DFT results

formula & symmetry & system & lab value & theory & theoretical energy gap [eV] \\
\hline
tetragonal AlGe2Sb & I-42d & constrained to the GaGe2Sb lattice & - & HSE06 & 0.8 \\
monoclinic AlGa4As3N2 & C2 & under 16 GPa & - & HLE17 & 1.3 \\
hexagonal boron nitride (BN) & P-6m2 & +1% strain applied along the [0001] axis & unstrained BN (P-6m2): optical gap = 6.04 eV (deep-UV cryogenic micro-photoluminescence of the exciton) & DD-PBE0 & 6.5 \\
orthorhombic Li2KAs & Pmmn & - & - & PBEsol & 0.7 \\
cubic SnAuPd2 & Fm-3m & - & - & LDA & 0.0 \\
Ba4AsSe2I & P2/m & - & - & DSH & 1.4 \\
R-niobium pentoxide & C2/m & uniaxial [010] strain of +2%, laterally clamped & Nb2O5 (phase not stated): band gap = 3.4 eV (n-type) & HSE06 & 3.6 \\
monoclinic Pb6S5Se & C2/m & - & - & HSE06 & 0.9 \\
RbCdP & P-6m2 & - & - & HLE16 & 1.0 \\
monoclinic AlInBAs3 & Cm & - & - & PBE0 & 1.7 \\
cubic AlCu & Pm-3m & under biaxial strain of +0.8% in the (001) plane & unstrained AlCu (body-centered orthorhombic): band gap = 0 eV (metallic, no gap) & HISS & 0.0 \\
orthorhombic SiGe2 & Pnnm & - & - & PBEsol & 0.0 \\
RbSnP & R3m & - & - & r2SCAN & 1.2 \\
orthorhombic Al3NPAs & Imm2 & +1% strain applied along the [010] axis & - & r2SCAN0 & 2.2 \\
YInSe3 & P21/m & - & - & HSE06 & 2.2 \\
YZnGa5 & P4/mmm & - & - & PBEsol & 0.0 \\
HfTiMo2Si4 & Pm & - & - & r2SCAN & 0.0 \\
tetragonal SnCa4P & P4/mmm & - & - & HSE12+SOC & 0.0 \\
Zn4Si & I4/m & - & - & HISS & 0.0 \\
rhombohedral W2Ba3O9 & R-3m & - & - & PBEsol & 2.7 \\
trigonal KCsSbF6 & P3m1 & - & - & HSE06 & 0.0 \\
hexagonal ScBe5 & P6/mmm & - & - & r2SCAN & 0.0 \\
hexagonal niobium monosulfide (NbS) & P-6m2 & under biaxial strain of -2% in the (10-10) plane & - & HSE06 & 0.0 \\
tetragonal Zn2ScSb & I4/mmm & constrained to the ScAu2Sb lattice & - & HSE06 & 0.0 \\